{"compound": "NaSb", "space_group": "No. 14", "system": "cell and ions relaxed in r2SCAN+rVV10", "experimental value": "band gap = 0.8 eV (monoclinic, approximate)", "method": "HSE", "calculated direct band gap [eV]": 1.11}
{"compound": "strontianite (strontium carbonate)", "space_group": "No. 62", "experimental value": "bulk modulus = 59 GPa (strontianite (aragonite type), single crystal, 298 K, adiabatic, from single-crystal stiffnesses, Brillouin spectroscopy)", "method": "BLYP, Reuss's bound, as under hydrostatic pressure", "K0 [GPa]": 52}
{"compound": "hexagonal cadmium sulfide", "experimental value": "bulk modulus = 60.7 GPa", "method": "OFR2", "K0 [GPa]": 62}
{"compound": "copper thiophosphate (Cu₃PS₄)", "space_group": "No. 31", "method": "GGA-PBE", "calculated VBM–CBM gap [eV]": 0.95}
{"compound": "Ba₃Bi₂TeO₉", "space_group": "No. 165", "experimental value": "volume = 16.41 Å³/atom (diffraction)", "method": "vdW-DF-cx", "volume per atom [A^3/atom]": 16.4}
{"compound": "rock-salt silver bromide", "experimental value": "refractive index = 2.2 (mid-IR optics)", "method": "PBE+D3", "remark": "of the electrons alone, at long wavelengths", "RI": 2.48, "linear birefringence": 0.000}
{"compound": "K3YF6", "space_group": "P21/c", "method": "RPBE", "maximum Gamma-point phonon wavenumber with the LO-TO correction [1/cm]": 425}
{"compound": "MnPS3", "space_group": "C2/m", "method": "GGA-PBEsol", "formation energy from the elements [eV/atom]": -0.38}